DFT (r2SCAN) gives TiP-type molybdenum monocarbide a formation energy per atom of 0.07 eV per atom. As measured, MoC (phase not stated) has a formation enthalpy of -2 kcal/mol (298 K).
DFT (r2SCAN) gives rocksalt uranium mononitride a formation energy per atom of -1.52 eV per atom. In experiments on it, the formation enthalpy is -290 kJ/mol, or -1.5028 eV/atom (298.15 K).
MS2 gives rhombohedral lithium nitrate (space group R-3c) a formation energy per atom of -0.95 eV per atom. As measured, it has a formation enthalpy of -115.47 kcal/mol, or -1.0015 eV/atom (298 K).
r2SCANh predicts that HoRh (space group Pm-3m) has a formation energy per atom of -1.06 eV per atom. In experiments on HoRh (Pm-3m), the formation enthalpy is -174 kJ/mol (298 K, high temperature calorimetry).
vdW-DF3-opt2 gives cubic Pd₂TiIn (space group Fm-3m) a formation energy per atom of -0.58 eV per atom.
BEEF-vdW predicts that zincochromite (zinc chromite) has a formation energy per atom of -1.93 eV per atom. When it is measured, the formation enthalpy is -1550 kJ/mol (298 K, thermochemical tables).
hybrid DFT (HSE06) gives B2 LaMg (space group Pm-3m) a formation energy per atom of -0.17 eV per atom. Experiment gives LaMg (Pm-3m) a formation enthalpy of -24.3 kJ/mol (β-brass type, 292 K).
BEEF-vdW predicts that bromellite (beryllia) has a formation energy per atom of -2.74 eV per atom. Measurements on it find a formation enthalpy of -609.4 kJ/mol (298 K).